{"compound": "In3GaSb4", "space_group": "P-43m", "method": "r²SCAN", "remark": "doubtful: the gap is so narrow that the bands may be crossed or inverted", "computed energy gap [eV]": 0.0}
{"compound": "Ga2PAs", "system": "(100) slab, ~8 Å thick ({11-20} of the parent hexagonal lattice)", "method": "HSE06@PBE", "computed E_g (direct) [eV]": 2.445}
{"compound": "SnSiGe2", "space_group": "#115", "method": "GGA-PBE", "DOS within ~0.4 eV of E_F [states/eV per atom]": 0.060, "Voigt–Reuss–Hill shear modulus [GPa]": 39.11, "VRH Young's modulus [GPa]": 95.46, "enthalpy of mixing ΔH_mix from the F-43m end members SnGe and SiGe [meV atom⁻¹]": 48.47}
{"compound": "CoPdNi", "space_group": "P3m1", "system": "(11-20) surface, 3.9 Å film", "method": "r²SCAN", "DOS within ~0.2 eV of E_F [states/eV per atom]": 0.898, "near-E_F spin polarization [%]": -66.25, "maximum atom-resolved spin moment [Bohr magnetons]": 2.182}
{"compound": "HfZrTi2O8", "space_group": "#1", "method": "r²SCAN", "remark": "doubtful: it includes the strain energy of another functional's geometry", "enthalpy of mixing ΔH_mix from the P21 end members HfTiO4 and ZrTiO4 [meV atom⁻¹]": 0.492}
{"compound": "TiNbSi4", "space_group": "#22", "method": "GGA-PBEsol", "a-axis length [Å]": 4.783, "unit cell dimension b [Å]": 8.258, "unit-cell edge length c [Å]": 8.567, "theoretical density [g/cm^3]": 4.968, "average nearest-neighbor distance [Å]": 2.533, "smallest interatomic separation [Å]": 2.516}
{"compound": "monoclinic zirconium dioxide", "system": "(001) facet, d_slab = 5.2 Å", "experiment": "ZrO2 (monoclinic, P21/c): mean surface energy = 2.9 J/m² (surface enthalpy, hydrated surface, averaged over facets, calorimetry on nanoparticles)", "method": "DFT-LDA", "remark": "doubtful: it includes the strain energy of another functional's geometry", "γ_surf [J/m2]": 1.6}
{"compound": "In3P2As", "space_group": "I4/mmm", "system": "Pb substituting for In (next to 4 As and 2 P), 6.67% Pb", "method": "r²SCAN", "DOS within ~0.4 eV of E_F [states/eV per atom]": 0.458}
{"compound": "TiGeO4", "space_group": "#65", "system": "(010) facet, d_slab = 16.1 Å", "method": "r²SCAN", "computed energy gap [eV]": 1.5}
{"compound": "β-GaSe", "space_group": "P63/mmc", "system": "sheet, 3 layers", "experiment": "GaSe (phase not stated): electron affinity = 3.35 eV", "method": "HSE06@PBE", "EA [eV]": 3.7}
{"compound": "Li2GaAlO4", "space_group": "#20", "method": "RPBE", "remark": "doubtful: it includes the strain energy of another functional's geometry", "formation energy [eV/atom]": -2.3}
{"compound": "Sc2AlBiO6", "space_group": "#146", "method": "MACE-MPA-0 (machine-learned potential)", "bulk modulus K [GPa]": 142}
{"compound": "hexagonal-diamond germanium", "system": "(11-20) facet, H-terminated 10.0 Å slab", "method": "HSE", "valence band maximum below the vacuum level [eV]": 4.9}
{"compound": "CsCl-type TiZn", "system": "(110) facet, d_slab = 8.8 Å", "method": "GGA-PBE", "work function φ [eV]": 4.6}
{"compound": "HfNbW4Zr2Si8", "space_group": "#6", "method": "GGA-PBEsol", "DOS within ~0.4 eV of E_F [states/eV per atom]": 0.513, "enthalpy of mixing ΔH_mix from the Pm end members HfW2ZrSi4 and NbW2ZrSi4 [meV atom⁻¹]": 0.895}
{"compound": "CdSiCTe", "space_group": "R3m", "method": "GGA-PBEsol", "average volume per atom [Å³/atom]": 22}
{"compound": "MgSnPbBr6", "space_group": "#149", "method": "DFT-LDA", "remark": "doubtful: it includes the strain energy of another functional's geometry", "enthalpy of mixing ΔH_mix from the P-31m end members MgSn2Br6 and MgPb2Br6 [meV atom⁻¹]": 0.142}
{"compound": "AgTaS3", "space_group": "#63", "experiment": "a = 3.376, b = 14.061, c = 7.749 Å (diffraction, on the paper's own axes)", "method": "GGA-PBE", "a-axis length [Å]": 3.393, "unit cell dimension b [Å]": 14.31, "unit-cell edge length c [Å]": 7.778}
{"compound": "RuPt4", "space_group": "#139", "system": "neutral Pt vacancy defect (next to 8 Pt and 4 Ru), 25 atoms/cell", "method": "GGA-PBEsol", "DOS within ~0.4 eV of E_F [states/eV per atom]": 1.274}
{"compound": "MgCdS2", "space_group": "#123", "method": "DFT-LDA", "average volume per atom [Å³/atom]": 18}
{"compound": "Cs4HgCdTe2", "space_group": "#166", "system": "neutral Te vacancy defect, -2% biaxial strain in the (0001) plane (cubic {111}), 32-atom supercell, referenced to the pure elements", "method": "GGA-PBE", "formation energy E_f [eV]": 3.0}
{"compound": "BaSr2CdFe2O6", "space_group": "#8", "method": "revPBE", "DOS within ~0.4 eV of E_F [states/eV per atom]": 0.298, "near-E_F spin polarization [%]": -43.10, "maximum atom-resolved spin moment [Bohr magnetons]": 2.800}
{"compound": "BaZrFe4P4", "space_group": "#12", "method": "GGA-PBEsol", "DOS within ~0.2 eV of E_F [states/eV per atom]": 0.625}
{"compound": "tantalum phosphide (TaP)", "space_group": "#187", "method": "PET-OMat-S (machine-learned potential)", "formation energy [eV/atom]": -0.9}